{"compound": "tetragonal RuTa", "method": "r2SCAN meta-GGA", "states at the Fermi level [per eV per atom]": 0.92}
{"compound": "VCuAu2", "space_group": "P4/mmm", "method": "r2SCAN meta-GGA", "states at the Fermi level [per eV per atom]": 0.36}
{"compound": "Ba2Cu2FeO6", "space_group": "R-3m", "method": "r2SCAN+U", "volume [Å³ per atom]": 14}
{"compound": "Sr2Pt2Al3", "space_group": "C2/m", "method": "r2SCAN meta-GGA", "nearest neighbours (Pt–Al) [Å]": 2.56, "nearest neighbours (Sr–Pt) [Å]": 3.13}
{"compound": "C15 Fe2Zr", "lab value": "formation enthalpy = -75 kJ/mol (give or take 0.021, at 298 K, from a review of thermodynamic studies)", "method": "r2SCAN meta-GGA", "formation energy [eV per atom]": -0.2}
{"compound": "Li2NiC2O6", "space_group": "P2_1/c, monoclinic", "method": "r2SCAN+U shifted to the HSE06 gap", "refractive index at 589 nm (at 36° from c)": 1.54, "refractive index at 589 nm (at 13° from a)": 1.69, "refractive index at 589 nm (along b)": 1.74}
{"compound": "Bi5Pt", "space_group": "Cm, monoclinic", "method": "r2SCAN+rVV10", "volume [Å³ per atom]": 29}
{"compound": "PbK2P4O12", "space_group": "I-4, tetragonal", "method": "r2SCAN meta-GGA", "mean electron effective mass [electron masses]": 3.00}